Computed values

r2SCAN+SOC predicts that Hf6 Mo2 Pd3 W1 (#65) has a volume of 18.1 Å³ per atom.
r2SCAN predicts that Nb2 Pt1 (#140) (+1.6% biaxial strain in the (001) plane) (remark: without LO-TO splitting) has a top optical phonon of 269 cm⁻¹.
HSE06 predicts that Al3 As2 P1 (#25) (on the lattice of Ga3PAs2) has a calculated band gap of 1.88 eV.
optPBE-vdW gives Ga1 Y2 (#139) a lowest optical phonon at the zone centre (negative if imaginary) of 97.03 cm⁻¹.
r2SCAN-L predicts that ZrSnSe4 (C2/m) (remark: doubtful: it includes the strain energy of another functional's geometry) has an energy of formation of -0.89 eV per atom.
rev-vdW-DF2 predicts that Au4 Sc1 Zr3 (#107) (remark: doubtful: it includes the strain energy of another functional's geometry) has an energy of mixing from ZrAu and ScAu in the P4/nmm structure of 10.41 meV/atom.
SCAN gives Au3 Ge1 Sr2 (#166) (-0.75% biaxial strain in the (0001) plane) a density of states within about 0.2 eV of the Fermi level of 0.386 states/eV per atom.
PBEsol predicts that Fe4Ir (I4/m) (+2% uniaxial strain along [110]) (remark: without LO-TO splitting) has a top optical phonon of 299 cm⁻¹.
r2SCAN gives BaLaAl2O6 (Fm-3m) a density of states within about 0.2 eV of the Fermi level of 0.782 states/eV per atom.
SCAN+rVV10 predicts that ordered In₀.₂₅Ga₀.₇₅N (#215) has an energy of mixing from GaN and InN in the F-43m structure of 45.27 meV/atom.
MACE-MPA-0 (machine-learned potential) predicts that F6 Ni1 Sn1 (#148) (-3% uniaxial strain along [0001], other dimensions held) has an energy relative to the unstrained cell of 3.359 meV/atom and a uniaxial stress, positive in tension of -2.453 GPa.
HSE06 predicts that Te (#152) (+3% shear strain between [0001] and [1-100]) has a mean distance to the nearest neighbour of 2.793 Å, a shortest distance from Te to its first shell of neighbours of 2.793 Å and a longest distance from Te to its first shell of neighbours of 2.794 Å.
HSE06 gives Al1 Cu1 Ir1 Zn1 (#119) an elastic constant C13 of 176.1 GPa, an elastic constant C33 of 191.1 GPa, an elastic constant C44 of 96.64 GPa, a Poisson's ratio (Hill average) of 0.390, a longitudinal speed of sound in a polycrystal of 4.539 km/s and a transverse speed of sound in a polycrystal of 1.930 km/s.
r2SCAN+SOC gives Cu2HgPbTe4 (I-42m) a density of states within about 0.2 eV of the Fermi level of 0.216 states/eV per atom.
r2SCAN predicts that Sc2 Se1 (#129) has an energy of formation of -1.21 eV per atom.
PBEsol predicts that Sr2AuSb (P4/mmm) has a longitudinal speed of sound in a polycrystal of 3.211 km/s, a transverse speed of sound in a polycrystal of 1.794 km/s and an elastic Debye temperature of 193.0 K.
HSE06 predicts that Ag1 Cu1 (#38) has a volume of 17.2 Å³ per atom.
BEEF-vdW predicts that In1 O1 Sr3 (#221) (+2% biaxial strain in the (001) plane, other dimensions held) has a density of states within about 0.2 eV of the Fermi level of 0.878 states/eV per atom, an energy relative to the unstrained cell of 4.696 meV/atom and a mean in-plane stress, positive in tension of 1.346 GPa.
EAM (force field) gives Ag4 Co1 Ni1 (#123) a shear modulus (Hill average) of 42.74 GPa, a Young's modulus (Hill average) of 114.7 GPa, an elastic constant C11 of 190.7 GPa, an elastic constant C12 of 67.68 GPa, an elastic constant C13 of 105.9 GPa and an elastic constant C33 of 149.6 GPa.
BEEF-vdW predicts that Al1 Ge1 Mn1 (#107) (on the lattice of MnAlSi) (remark: without LO-TO splitting) has a top optical phonon of 430 cm⁻¹.
r2SCAN predicts that B4 La3 S12 Y1 (#6) (remark: without LO-TO splitting) has a top optical phonon of 961 cm⁻¹.
r2SCAN gives wurtzite BP (#186) (-2% biaxial strain in the (0001) plane) a calculated smallest direct gap of 3.024 eV. When BP (F-43m) is measured, the smallest direct gap is 4.25 eV (film, photo- and electroreflectance).
r2SCAN gives As2 Cs1 K2 Rb1 Zn1 (#160) an energy of formation of -0.58 eV per atom.
PBEsol gives H5 K1 Na2 Zn1 (#71) (-1% biaxial strain in the (001) plane) (remark: without LO-TO splitting) a top optical phonon of 1330 cm⁻¹.
rVV10 gives S2 Zr1 (#186) (+3% uniaxial strain along [11-20], other dimensions held) (remark: without LO-TO splitting) a top optical phonon of 320 cm⁻¹. In experiments on unstrained S2 Zr1 (P-3m1), the highest zone-centre phonon is 335 cm⁻¹ (Raman at room temperature).
r2SCAN gives Li1 Se2 Y1 (#141) (on the lattice of LiYS2) a mean distance to the nearest neighbour of 2.714 Å and a mean distance from the Se site to its 6 nearest neighbours of 2.738 Å.
PBEsol predicts that Al4 As2 N1 P1 (#82) has a mean electron mass of 0.21 electron masses.
r2SCAN gives F6 Ni1 Zr1 (#225) (-1.5% biaxial strain in the (001) plane) (remark: without LO-TO splitting) a top optical phonon of 699 cm⁻¹.
PET-MAD-S 1.6+D3(BJ) (machine-learned potential) gives HgZn5Se6 (P3m1) a bulk modulus of 60 GPa.
HSE06 predicts that Cs1 P1 Sn1 (#160) (remark: doubtful) has a mean electron mass of 0.15 electron masses.
PBEsol predicts that Ga3 La1 Pd2 (#191) (on the lattice of LaCu2Ga3) has a resistivity times mean free path, ρλ (along c) of 13.21 10⁻¹⁶ Ω m².
DD-r2SCANH gives cubic Cs₂NaAlF₆ (#225) (+2% biaxial strain in the (001) plane) a calculated band gap of 12.39 eV.